Simulation summary

[r2SCAN meta-GGA] HfNb2AlC2 (space group P63/mmc, no. 194), Cr dopant on a Nb site (CrNb), dopant: Cr, 8.33%: cell parameter a = 3.162 Å, lattice constant c = 19.11 Å, mean dopant-site bond length (CN = 3) = 2.117 Å, ΔV/V (per-atom volumes) = -0.740 %
[r2SCAN meta-GGA] SrRh2Sn2 (space group Cmme, no. 67): cell parameter a = 6.428 Å, length of lattice vector b = 6.437 Å, lattice constant c = 10.71 Å
[r2SCAN meta-GGA] Cs3NbO8 (space group I-42m, no. 121): cell parameter a = 7.438 Å, lattice constant c = 8.280 Å [observed: a = 7.395 Å (powder X-ray diffraction)]
[r2SCAN meta-GGA] Sr2ZnAsBi (space group Cmc21, no. 36): cell parameter a = 4.476 Å, length of lattice vector b = 18.76 Å, lattice constant c = 7.406 Å
[r2SCAN meta-GGA] delafossite silver indium oxide, Fe dopant on an In site (FeIn), dopant: Fe, 25%: cell parameter a = 3.229 Å, lattice constant c = 18.86 Å, mean dopant-site bond length (CN = 6) = 2.062 Å, ΔV/V (per-atom volumes) = -4.202 %
[r2SCAN+D3(BJ)] 1T-SiTe2 (space group P-3m1): cell parameter a = 3.777 Å, lattice constant c = 6.755 Å
[r2SCAN meta-GGA] layered hexagonal MgMoN2, Te dopant on a Mo site (TeMo), sublattice concentration 1/8: cell parameter a = 2.946 Å, lattice constant c = 10.54 Å, mean dopant-site bond length (CN = 6) = 2.180 Å, ΔV/V (per-atom volumes) = 2.676 %
[r2SCAN meta-GGA] TaNbMoRh (space group F-43m, no. 216): cell parameter a = 6.382 Å
[r2SCAN meta-GGA] BaInCrF6 (space group P3m1, no. 156): cell parameter a = 5.756 Å, lattice constant c = 4.661 Å
[HSE06 hybrid DFT] RbLiCl2 (space group Cmcm, no. 63), Se dopant on a Cl site (SeCl) (4-fold site), sublattice concentration 1/24: cell parameter a = 4.179 Å, length of lattice vector b = 14.50 Å, lattice constant c = 7.287 Å, mean dopant-site bond length (CN = 2) = 2.592 Å, ΔV/V (per-atom volumes) = 1.112 %
[DFT (PBEsol)] Li2BaCd2Ge2 (space group C2/m, no. 12): cell parameter a = 7.885 Å, length of lattice vector b = 4.543 Å, lattice constant c = 9.000 Å, density ρ = 5.611 g/cm³, mean nearest-neighbour (NN) spacing = 2.803 Å, average distance from Ge to its 10 nearest neighbors = 3.014 Å
[r2SCAN meta-GGA] dinickel germanide (space group P63/mmc, no. 194), Mg dopant on a Ge site (MgGe), sublattice concentration 1/12: cell parameter a = 3.992 Å, lattice constant c = 5.029 Å, mean dopant-site bond length (CN = 11) = 2.575 Å, ΔV/V (per-atom volumes) = 0.524 %